- hcp copper: r2SCAN meta-GGA elastic tensor component C13 99.72 GPa, elastic tensor component C33 286.5 GPa, elastic tensor component C44 46.79 GPa, ν (Hill average) 0.343, longitudinal wave speed cL in a polycrystal 5.075 km s⁻¹, S-wave velocity of the polycrystalline material 2.482 km s⁻¹; vs measured: Cu (Fm-3m): longitudinal speed of sound = 4700 m/s (mean value), transverse speed of sound = 2.325 km/s (polycrystal, 295 K); Cu (phase not stated): Poisson's ratio = 0.35 (rolled, annealed)
- hafnium ditelluride (#164): rev-vdW-DF2 elastic tensor component C13 11.62 GPa, elastic tensor component C33 35.80 GPa, elastic tensor component C44 14.46 GPa, ν (Hill average) 0.208
- silver(I,III) oxide (#131): RPBE elastic tensor component C13 77.67 GPa, elastic tensor component C33 173.7 GPa, elastic tensor component C44 7.44 GPa, ν (Hill average) 0.438, longitudinal wave speed cL in a polycrystal 3.975 km s⁻¹, S-wave velocity of the polycrystalline material 1.318 km s⁻¹
- NiW (P4/mmm): GGA-PBE elastic tensor component C13 200.7 GPa, elastic tensor component C33 344.5 GPa, elastic tensor component C44 157.2 GPa
- InAlO3 (#161): GGA-PBEsol elastic tensor component C13 92.41 GPa, elastic tensor component C33 251.0 GPa, elastic tensor component C44 93.67 GPa
- Ga3ScO6 (#146), on the lattice of Ga3AlO6: r2SCAN meta-GGA elastic tensor component C13 214.2 GPa, elastic tensor component C33 400.9 GPa, elastic tensor component C44 110.0 GPa, ν (Hill average) 0.341, longitudinal wave speed cL in a polycrystal 8.489 km s⁻¹, S-wave velocity of the polycrystalline material 4.173 km s⁻¹
- PdCd (#187), on the lattice of AgCd: r2SCAN meta-GGA elastic tensor component C13 53.97 GPa, elastic tensor component C33 122.4 GPa, elastic tensor component C44 23.13 GPa, ν (Hill average) 0.349, longitudinal wave speed cL in a polycrystal 3.215 km s⁻¹, S-wave velocity of the polycrystalline material 1.549 km s⁻¹
- La2Si3N4O3 (#113): r2SCAN meta-GGA elastic tensor component C13 96.71 GPa, elastic tensor component C33 253.3 GPa, elastic tensor component C44 80.37 GPa, ν (Hill average) 0.269, longitudinal wave speed cL in a polycrystal 7.532 km s⁻¹, S-wave velocity of the polycrystalline material 4.236 km s⁻¹
- Mg2CdZnS4 (#121): GGA-PBE elastic tensor component C13 49.71 GPa, elastic tensor component C33 72.42 GPa, elastic tensor component C44 30.95 GPa, ν (Hill average) 0.335, longitudinal wave speed cL in a polycrystal 5.215 km s⁻¹, S-wave velocity of the polycrystalline material 2.597 km s⁻¹
- SnAu3 (#139): GGA-PBEsol elastic tensor component C13 123.6 GPa, elastic tensor component C33 153.5 GPa, elastic tensor component C44 18.97 GPa, ν (Hill average) 0.467, longitudinal wave speed cL in a polycrystal 2.961 km s⁻¹, S-wave velocity of the polycrystalline material 0.742 km s⁻¹
- alpha-SnO (P4/nmm): DFT-LDA elastic tensor component C13 15.86 GPa, elastic tensor component C33 42.54 GPa, elastic tensor component C44 28.44 GPa, ν (Hill average) 0.235
- BaAlSn (P-6m2): r2SCAN meta-GGA elastic tensor component C13 18.29 GPa, elastic tensor component C33 59.18 GPa, elastic tensor component C44 29.78 GPa, ν (Hill average) 0.200, longitudinal wave speed cL in a polycrystal 4.129 km s⁻¹, S-wave velocity of the polycrystalline material 2.528 km s⁻¹
- TaNbCN (#156): GGA-PBE elastic tensor component C13 166.4 GPa, elastic tensor component C33 617.0 GPa, elastic tensor component C44 116.0 GPa
- ordered AlSe0.5S0.5 (#187): PBE+D3(BJ) elastic tensor component C13 9.61 GPa, elastic tensor component C33 37.45 GPa, elastic tensor component C44 8.65 GPa, ν (Hill average) 0.251
- GaAlB2N4 (#156): GGA-PBEsol elastic tensor component C13 110.6 GPa, elastic tensor component C33 667.1 GPa, elastic tensor component C44 122.0 GPa, ν (Hill average) 0.264, empirical-model Hv 21.11 GPa, longitudinal wave speed cL in a polycrystal 10.04 km s⁻¹
- Be2Cd2SeTe3 (#160): GGA-PBE elastic tensor component C13 28.27 GPa, elastic tensor component C33 99.55 GPa, elastic tensor component C44 19.44 GPa, ν (Hill average) 0.293, longitudinal wave speed cL in a polycrystal 3.752 km s⁻¹, S-wave velocity of the polycrystalline material 2.031 km s⁻¹
- AlB2-type TaB2 (P6/mmm): GGA-PBEsol elastic tensor component C13 210.7 GPa, elastic tensor component C33 483.4 GPa, elastic tensor component C44 232.8 GPa, ν (Hill average) 0.225, longitudinal wave speed cL in a polycrystal 6.989 km s⁻¹, S-wave velocity of the polycrystalline material 4.165 km s⁻¹
- TiWC (P3m1): GGA-PBEsol elastic tensor component C13 134.2 GPa, elastic tensor component C33 485.4 GPa, elastic tensor component C44 103.1 GPa, ν (Hill average) 0.291, longitudinal wave speed cL in a polycrystal 6.216 km s⁻¹, S-wave velocity of the polycrystalline material 3.377 km s⁻¹
- ordered Na0.5Li2.5Bi (#156): GGA-PBEsol elastic tensor component C13 5.67 GPa, elastic tensor component C33 53.04 GPa, elastic tensor component C44 12.40 GPa, ν (Hill average) 0.202, longitudinal wave speed cL in a polycrystal 3.331 km s⁻¹, S-wave velocity of the polycrystalline material 2.035 km s⁻¹
- SrMgSeTe (#160): revPBE+D3(BJ) elastic tensor component C13 32.04 GPa, elastic tensor component C33 80.75 GPa, elastic tensor component C44 35.30 GPa
- TaVC2 (#123): GGA-PBEsol elastic tensor component C13 122.2 GPa, elastic tensor component C33 732.1 GPa, elastic tensor component C44 185.7 GPa, ν (Hill average) 0.220, longitudinal wave speed cL in a polycrystal 7.699 km s⁻¹, S-wave velocity of the polycrystalline material 4.613 km s⁻¹
- LaYTe3 (#156): GGA-PBEsol elastic tensor component C13 38.57 GPa, elastic tensor component C33 45.32 GPa, elastic tensor component C44 28.33 GPa, ν (Hill average) 0.393, longitudinal wave speed cL in a polycrystal 3.074 km s⁻¹, S-wave velocity of the polycrystalline material 1.291 km s⁻¹
- Sc2O2Se (I-4m2): DFT-LDA elastic tensor component C13 87.13 GPa, elastic tensor component C33 198.4 GPa, elastic tensor component C44 14.95 GPa, ν (Hill average) 0.397
- In2AlN3 (#119): GGA-PBE elastic tensor component C13 117.5 GPa, elastic tensor component C33 192.8 GPa, elastic tensor component C44 93.69 GPa, ν (Hill average) 0.295, empirical-model Hv 10.23 GPa, longitudinal wave speed cL in a polycrystal 6.296 km s⁻¹
- ordered AlP0.5Sb0.5 (#123): GGA-PBEsol elastic tensor component C13 41.71 GPa, elastic tensor component C33 168.1 GPa, elastic tensor component C44 11.37 GPa, ν (Hill average) 0.377
- ScGaAl2N4 (#123): r2SCAN meta-GGA elastic tensor component C13 171.1 GPa, elastic tensor component C33 414.1 GPa, elastic tensor component C44 240.3 GPa, ν (Hill average) 0.199, longitudinal wave speed cL in a polycrystal 9.880 km s⁻¹, S-wave velocity of the polycrystalline material 6.055 km s⁻¹
- Mg3O2S (#164): WC elastic tensor component C13 53.40 GPa, elastic tensor component C33 240.8 GPa, elastic tensor component C44 83.51 GPa, ν (Hill average) 0.223, longitudinal wave speed cL in a polycrystal 8.397 km s⁻¹, S-wave velocity of the polycrystalline material 5.014 km s⁻¹
- Cd2AsBr (#166): DFT-LDA elastic tensor component C13 41.47 GPa, elastic tensor component C33 79.42 GPa, elastic tensor component C44 16.11 GPa, ν (Hill average) 0.357, longitudinal wave speed cL in a polycrystal 3.450 km s⁻¹, S-wave velocity of the polycrystalline material 1.628 km s⁻¹
- Mg2CdZnO4 (#99): PW91 elastic tensor component C13 99.03 GPa, elastic tensor component C33 184.3 GPa, elastic tensor component C44 76.14 GPa
- ordered In0.5Ga0.5S (#160): PBE+D3(BJ) elastic tensor component C13 12.28 GPa, elastic tensor component C33 38.06 GPa, elastic tensor component C44 10.37 GPa
- GeBi3SbTe7 (#156): rVV10 elastic tensor component C13 25.19 GPa, elastic tensor component C33 47.33 GPa, elastic tensor component C44 28.83 GPa, ν (Hill average) 0.247
- ordered InSe0.5S0.5 (#160): PBE+D3(BJ) elastic tensor component C13 14.03 GPa, elastic tensor component C33 34.71 GPa, elastic tensor component C44 10.42 GPa, ν (Hill average) 0.271